First-principles data

M05 gives tetragonal BrLaO (P4/nmm, #129) (constrained to the YOBr lattice) a calculated minimum direct energy gap of 6.085 eV. When unstrained BrLaO (P4/nmm) is measured, the band gap is 5.35 eV (powder, diffuse reflectance).
HSEsol gives triclinic C7H8O2Te (P-1, #2) (+1.5% strain applied along the [010] axis) a calculated minimum direct energy gap of 2.989 eV.
HSE gives monoclinic Ge10SSeTe8 (C2/m, #12) a calculated minimum direct energy gap of 0.233 eV.
vdW-DF3-opt2 gives monoclinic CsI2KO6 (Pm, #6) a calculated minimum direct energy gap of 3.068 eV.
HSE predicts that tetragonal AlBiHfPt2Zr (I-4, #82) (+2% strain applied along the [001] axis) has a calculated minimum direct energy gap of 1.201 eV.
HSE gives triclinic Mg4SSe4Zn (P1, #1) (-3% strain applied along the [001] axis) a calculated minimum direct energy gap of 3.422 eV, a hole effective mass (harmonic mean over directions) of 0.552 m_e, an E(ε) − E(0) of 3.923 meV atom⁻¹ and a uniaxial tensile stress (negative in compression) of -1.585 GPa.
PBEsol+D3 gives monoclinic magnesium indium phosphide Mg3In2P4 (C2/c, #15) (at p = 6 GPa) a calculated minimum direct energy gap of 1.113 eV.
HSE predicts that PbCdSnTe3 (P3m1) (+1.2% biaxial strain in the (0001) plane) has a calculated minimum direct energy gap of 0.908 eV.
r²SCAN predicts that orthorhombic bismuth sulfide Bi2S3 (Pccn, #56) (under biaxial strain of +2.4% in the (001) plane, other dimensions fixed) has a calculated minimum direct energy gap of 2.104 eV. Experiment gives Bi2S3 (Pnma) a smallest direct gap of 1.7 eV (electrodeposited film).
HISS+SOC predicts that C6H6BrNO (P21) has a calculated minimum direct energy gap of 5.179 eV.
EV93 gives orthorhombic strontium hafnium selenide SrHfSe3 (Cmcm, #63) a calculated minimum direct energy gap of 0.831 eV.
HSE gives a free-standing 2D crystal of Cl2NbSe2 (uniaxial ΔL/L0 = +2% along the in-plane direction orthogonal to a shortest lattice vector) a calculated minimum direct energy gap of 2.098 eV, an E(ε) − E(0) of 2.460 meV atom⁻¹ and a 2D uniaxial stress σ (positive in tension) of 1.104 N/m.
HSE predicts that GaVO4 (Pnc2) has a calculated minimum direct energy gap of 3.437 eV.
HSE predicts that tetragonal Hg2SeTe3Zn2 (P-4m2, #115) has a calculated minimum direct energy gap of 0.690 eV and a median ħω of optical transitions of 4.665 eV.
HSEsol predicts that tetragonal Al4InNSb4 (I-4, #82) (at p = 1 GPa) has a calculated minimum direct energy gap of 1.348 eV and a hole effective mass (harmonic mean over directions) of 0.586 m_e.
HSE predicts that LiHfIrSi (F-43m) has a calculated minimum direct energy gap of 3.100 eV.
HSEsol gives MgMnO2 (P21/m) a calculated minimum direct energy gap of 3.741 eV and a largest atomic spin magnetic moment of 4.522 μB.
DFT-LDA predicts that orthorhombic lead tin hafnium oxide Pb2SnHf3O9 (Cmmm, #65) has a calculated minimum direct energy gap of 2.106 eV.
rev-vdW-DF2 predicts that orthorhombic bismuth chloride BiCl3 (Pmmn, #59) has a calculated minimum direct energy gap of 3.171 eV.
TM predicts that Cr2AlInSe6 (Cm) (spins alternating (001) planes) has a calculated minimum direct energy gap of 1.179 eV.
HSE gives stannite Cu2S4SnZn (+2.25% strain applied along the [110] axis) a calculated minimum direct energy gap of 1.238 eV, an E(ε) − E(0) of 2.432 meV atom⁻¹ and a uniaxial tensile stress (negative in compression) of 1.951 GPa.
r²SCAN gives tetragonal intermetallic CsIn3 (I-4m2, #119) (remark: doubtful: the gap is so narrow that the bands may be crossed or inverted) a calculated minimum direct energy gap of 0.309 eV.
TASK predicts that orthorhombic gallium aluminum nitride GaAl2N3 (Imm2, #44) has a calculated minimum direct energy gap of 4.653 eV. In experiments on GaAl2N3 (alloy, P63mc), the band gap is 4.87 eV (film, optical transmittance and reflectance).
MS2 gives SrTiPb2O6 (F-43m) a calculated minimum direct energy gap of 2.334 eV.